{"compound": "potassium indium germanide KInGe", "space_group": "#187", "method": "PBEsol+D3(BJ)", "density of states within about 0.2 eV of the Fermi energy [states/eV per atom]": 0.134}
{"compound": "Ag", "system": "under uniaxial strain of +2% in the [110] direction, other dimensions fixed", "method": "HSE06", "density of states within about 0.2 eV of the Fermi energy [states/eV per atom]": 0.237, "mean magnitude of the group velocity on the Fermi surface [10⁵ m/s]": 16.11}
{"compound": "HgTaPd", "space_group": "P4/nmm", "system": "on the lattice of HgHfPd", "method": "optB88-vdW", "density of states within about 0.2 eV of the Fermi energy [states/eV per atom]": 0.797}
{"compound": "SrPtP", "space_group": "P63/mmc", "method": "HISS+SOC", "density of states within about 0.2 eV of the Fermi energy [states/eV per atom]": 0.343}
{"compound": "La-Fe compound LaFe2", "space_group": "#227", "method": "PBEsol", "density of states within about 0.2 eV of the Fermi energy [states/eV per atom]": 1.121, "near-E_F spin polarization [%]": -43.40, "maximum site-projected spin moment [μ_B]": 1.896}
{"compound": "rutile RuO2", "system": "+3% biaxial (110) strain at constant perpendicular cell length", "method": "HSE06", "density of states within about 0.2 eV of the Fermi energy [states/eV per atom]": 0.197}
{"compound": "hafnium cobalt zinc germanide Hf2CoZnGe2", "space_group": "#156", "method": "PBEsol", "density of states within about 0.2 eV of the Fermi energy [states/eV per atom]": 0.544, "polycrystalline shear modulus in the Voigt-Reuss-Hill approximation [GPa]": 73.45, "Hill Young's modulus E_H [GPa]": 188.9, "elastic stiffness c11 [GPa]": 249.4, "elastic stiffness c12 [GPa]": 114.2, "elastic stiffness c13 [GPa]": 102.5}
{"compound": "Hf2ZrN", "space_group": "Cmmm", "system": "-1.2% uniaxial strain along [010]", "method": "r2SCAN", "density of states within about 0.2 eV of the Fermi energy [states/eV per atom]": 0.409, "mean magnitude of the group velocity on the Fermi surface [10⁵ m/s]": 4.351, "energy relative to the unstrained structure [meV per atom]": 1.797, "uniaxial stress (tension positive) [GPa]": -2.779}
{"compound": "NiZnSi", "space_group": "Imma", "system": "on the lattice of NiZnGa", "method": "SOGGA", "density of states within about 0.2 eV of the Fermi energy [states/eV per atom]": 0.543, "maximum site-projected spin moment [μ_B]": 0.000}
{"compound": "ordered Ga1.5Al0.5NP", "space_group": "#160", "method": "LDA", "density of states within about 0.2 eV of the Fermi energy [states/eV per atom]": 0.080}
{"compound": "ordered Hf0.5Ti0.5NbN", "space_group": "#6", "method": "HSE06", "density of states within about 0.2 eV of the Fermi energy [states/eV per atom]": 0.261}
{"compound": "La2Cu2GeAl", "space_group": "#187", "method": "r2SCAN", "density of states within about 0.2 eV of the Fermi energy [states/eV per atom]": 0.702, "free-carrier plasma energy averaged over all directions [eV]": 3.315, "ħω_p,ab [eV]": 3.868, "bare c-axis plasma frequency ω_p,c [eV]": 1.746, "ρ × λ (directional average) [10⁻¹⁶ Ω m²]": 21.41, "basal-plane ρλ [10⁻¹⁶ Ω m²]": 16.22}
{"compound": "Ru-Cu-Ag compound RuCu2Ag", "space_group": "#216", "method": "r2SCAN", "density of states within about 0.2 eV of the Fermi energy [states/eV per atom]": 0.782, "mean magnitude of the group velocity on the Fermi surface [10⁵ m/s]": 2.787, "near-E_F spin polarization [%]": -63.82, "maximum site-projected spin moment [μ_B]": 1.674}
{"compound": "Co-Ni-Al compound Co2NiAl2", "space_group": "#160", "method": "PBEsol", "density of states within about 0.2 eV of the Fermi energy [states/eV per atom]": 0.928, "near-E_F spin polarization [%]": -54.07, "polycrystalline shear modulus in the Voigt-Reuss-Hill approximation [GPa]": 78.53, "Hill Young's modulus E_H [GPa]": 206.1, "elastic stiffness c11 [GPa]": 338.8, "elastic stiffness c12 [GPa]": 128.2}
{"compound": "Ru2CoAl4", "space_group": "R-3m", "system": "-1% uniaxial strain along [11-20]", "method": "r2SCAN", "density of states within about 0.2 eV of the Fermi energy [states/eV per atom]": 0.491, "energy relative to the unstrained structure [meV per atom]": 0.892, "uniaxial stress (tension positive) [GPa]": -2.014}
{"compound": "Nb-Pt compound NbPt3", "space_group": "#221", "system": "+1% equibiaxial strain in (001)", "method": "LDA", "density of states within about 0.2 eV of the Fermi energy [states/eV per atom]": 1.381, "mean magnitude of the group velocity on the Fermi surface [10⁵ m/s]": 2.325}
{"compound": "W2N", "space_group": "P63/mmc", "system": "+1.6% biaxial strain in the (0001) plane, other dimensions held", "method": "OFR2", "density of states within about 0.2 eV of the Fermi energy [states/eV per atom]": 0.666, "energy relative to the unstrained structure [meV per atom]": 15.66, "average in-plane normal stress (+ tensile, − compressive) [GPa]": 12.90}
{"compound": "Y-Al-Ag compound Y2AlAg", "space_group": "#225", "method": "optPBE-vdW", "density of states within about 0.2 eV of the Fermi energy [states/eV per atom]": 0.809, "mean magnitude of the group velocity on the Fermi surface [10⁵ m/s]": 2.521}
{"compound": "BaPt2Al2", "space_group": "I4/mmm", "method": "r2SCAN", "density of states within about 0.2 eV of the Fermi energy [states/eV per atom]": 0.418, "free-carrier plasma energy averaged over all directions [eV]": 5.079, "ħω_p,ab [eV]": 5.777, "bare c-axis plasma frequency ω_p,c [eV]": 3.260, "ρ × λ (directional average) [10⁻¹⁶ Ω m²]": 14.16, "basal-plane ρλ [10⁻¹⁶ Ω m²]": 11.02}
{"compound": "In5N3As2", "space_group": "R-3m", "method": "PBEsol", "density of states within about 0.2 eV of the Fermi energy [states/eV per atom]": 0.277}
{"compound": "Y-Ni-Ga compound YNiGa", "space_group": "#194", "method": "HSE06", "remark": "doubtful", "density of states within about 0.2 eV of the Fermi energy [states/eV per atom]": 0.560}
{"compound": "Ca-Ni-Al compound CaNi3Al2", "space_group": "#191", "system": "under 8 GPa pressure", "method": "LAK", "remark": "doubtful", "density of states within about 0.2 eV of the Fermi energy [states/eV per atom]": 0.374}
{"compound": "V-Pt compound V5Pt", "space_group": "#65", "method": "LDA (VWN)", "density of states within about 0.2 eV of the Fermi energy [states/eV per atom]": 0.861}
{"compound": "NbAuLi", "space_group": "Cmme", "method": "HISS", "density of states within about 0.2 eV of the Fermi energy [states/eV per atom]": 0.292}
{"compound": "Ba2N2Te", "space_group": "C2/m", "method": "PBEsol", "density of states within about 0.2 eV of the Fermi energy [states/eV per atom]": 0.465, "polycrystalline shear modulus in the Voigt-Reuss-Hill approximation [GPa]": 21.22, "Hill Young's modulus E_H [GPa]": 54.35, "polycrystalline Poisson's ratio ν (Hill average)": 0.280, "v_L (polycrystal) [km s⁻¹]": 3.607, "transverse wave speed c_T in a polycrystalline solid [km s⁻¹]": 1.992}
{"compound": "L12 Fe3Ge", "system": "uniaxial strain ∥ [111]: -1%", "method": "PBEsol", "density of states within about 0.2 eV of the Fermi energy [states/eV per atom]": 0.771, "mean magnitude of the group velocity on the Fermi surface [10⁵ m/s]": 2.369, "near-E_F spin polarization [%]": -63.55, "maximum site-projected spin moment [μ_B]": 2.134, "energy relative to the unstrained structure [meV per atom]": 1.083, "uniaxial stress (tension positive) [GPa]": -3.014, "experiment": "unstrained Fe3Ge (Pm-3m): ordered moment 2.2 μB (for Fe, magnetization and Mossbauer spectroscopy)"}
{"compound": "ReMoS3Te", "space_group": "#156", "method": "r²SCAN+rVV10", "density of states within about 0.2 eV of the Fermi energy [states/eV per atom]": 0.391}
{"compound": "copper telluride Cu3Te2", "space_group": "#99", "method": "HSEsol+SOC", "density of states within about 0.2 eV of the Fermi energy [states/eV per atom]": 0.250}
{"compound": "rhodium zinc antimonide Rh3Zn2Sb", "space_group": "#164", "method": "LDA", "density of states within about 0.2 eV of the Fermi energy [states/eV per atom]": 0.582}
{"compound": "zirconium niobium titanium nitride ZrNbTi2N4", "space_group": "#25", "method": "TM", "density of states within about 0.2 eV of the Fermi energy [states/eV per atom]": 0.449}
{"compound": "Sc3PdAl3Si2", "space_group": "P-62m", "method": "PBEsol", "density of states within about 0.2 eV of the Fermi energy [states/eV per atom]": 0.414, "polycrystalline shear modulus in the Voigt-Reuss-Hill approximation [GPa]": 75.16, "Hill Young's modulus E_H [GPa]": 185.1, "elastic stiffness c11 [GPa]": 195.4, "elastic stiffness c12 [GPa]": 69.89, "elastic stiffness c13 [GPa]": 75.43}
{"compound": "HfTiBS", "space_group": "#164", "method": "r²SCAN+SOC", "density of states within about 0.2 eV of the Fermi energy [states/eV per atom]": 0.447}